C10H14MgN4O8 (space group P-1, #2), (001) in-plane biaxial strain of -0.75% / r²SCAN+D3(BJ) / average volume per atom: 9.0 Å³/atom; vs experiment: unstrained C10H14MgN4O8 (P-1): volume 9.69 Å³/atom (293 K, diffraction)
NaHgPbSb (sodium mercury lead antimonide) (space group F-43m, #216) / LAK / harmonic mean of the directional hole effective masses: 0.229 m_0
monoclinic ScOF, (001) in-plane biaxial strain of +1% / r2SCAN meta-GGA / longest F–neighbour distance in the first coordination sphere: 2.265 Å / strain perpendicular to the (001) plane: -0.672 %
HfNiPb (space group Pnma) / PBEsol+DMFT / maximum long-time d-shell magnetic moment in the paramagnetic phase: 0.066 μ_B / maximum instantaneous local moment of a d shell: 1.018 μ_B / quasiparticle mass enhancement: 1.158
ZrCrSb (zirconium chromium antimonide) (space group Pnma, #62), +1.6% [010] uniaxial strain / PBEsol+DMFT / maximum long-time d-shell magnetic moment in the paramagnetic phase: 3.582 μ_B / maximum instantaneous local moment of a d shell: 3.822 μ_B
Cu9Cd2Ge (copper cadmium germanide) (space group P4/mmm, #123) / DFT (PBEsol) / DOS within ~0.4 eV of E_F: 0.273 states/eV per atom
HfTi3O8 (hafnium titanium oxide) (space group Immm, #71), +1.6% [100] uniaxial strain, lateral dimensions fixed / r2SCAN meta-GGA / harmonic mean of the directional hole effective masses: 2.108 m_0 / strain energy per atom: 4.305 meV per atom / uniaxial stress (+ tensile, − compressive): 7.754 GPa
Cs4CdZnSn2 intermetallic (space group C2/m, #12) / DFT-LDA / formation enthalpy: -0.27 eV/atom
In4GeSb2Te (space group I-42m) / r2SCAN meta-GGA / a: 6.478 Å / c: 12.96 Å / calculated density: 5.513 g/cm^3 / average nearest-neighbor distance: 2.718 Å
1T-SnSe2 (space group P-3m1, #164) / RPA@r²SCAN / formation enthalpy: -0.43 eV/atom; vs experiment: formation enthalpy -121.34 kJ/mol
Zr6O2N (space group P-31m) / OFR2 / DOS within ~0.2 eV of E_F: 0.471 states/eV per atom
delta-VPO5 / PET-MAD-S 1.6 (machine-learned potential) / average volume per atom: 13.0 Å³/atom; vs experiment: VPO5 (Pnma): volume 11.87 Å³/atom (diffraction)
SnC2N2Te2 (space group P-1, #2) / r²SCAN+rVV10 / formation enthalpy: 0.37 eV/atom
Ni4S (space group I-42m), on the lattice of Pd4S / PBEsol+DMFT / maximum long-time d-shell magnetic moment in the paramagnetic phase: 0.389 μ_B / maximum instantaneous local moment of a d shell: 1.019 μ_B / quasiparticle mass enhancement: 2.742
CBr3F3Ge (space group C2/m, #12), under an applied pressure of 1 GPa / optB88-vdW / harmonic mean of the directional hole effective masses: 1.808 m_0
FeMo intermetallic (space group Pm-3m, #221) / RPA@PBEsol (remark: doubtful: it includes the strain energy of another functional's geometry) / formation enthalpy: 0.21 eV/atom
ZrTa3Pt2Ge4 (zirconium tantalum platinum germanide) (space group P1, #1), P1 chemical order, 44% hetero-pairs / r2SCAN meta-GGA / calculated density: 12.97 g/cm^3 / average nearest-neighbor distance: 2.542 Å / a: 5.554 Å / b-axis lattice constant: 7.528 Å / c: 8.773 Å
Ag2ZnSnOTe3 (space group Cm) / DFT (PBEsol) / DOS within ~0.2 eV of E_F: 0.194 states/eV per atom
Ba3Ti2O7 (barium titanium oxide) (space group Imm2, #44) / MACE-MPA-0 (machine-learned potential) / formation enthalpy: -3.16 eV/atom
LiAg2TaSe4 (space group P-42m) / r2SCAN meta-GGA / lowest q = 0 optical phonon frequency ν_opt (minus sign if imaginary): 44.53 cm^-1
VGeO4 (space group Cmmm, #65) / HSE06 hybrid DFT (remark: doubtful) / calculated bandgap energy: 0.44 eV
ScHf3C2O2 (space group P3m1) / mBEEF / DOS within ~0.2 eV of E_F: 0.284 states/eV per atom
413 MAX phase Ti4AlN3, (10-10) in-plane biaxial strain of +2% / r²SCAN+D3(BJ) / strain energy per atom: 12.46 meV per atom / direction-averaged in-plane stress σ_ip (positive for tension): 8.707 GPa
C4N5Se3 (space group P-1, #2) / r²SCAN+D3(BJ) / DOS within ~0.4 eV of E_F: 0.186 states/eV per atom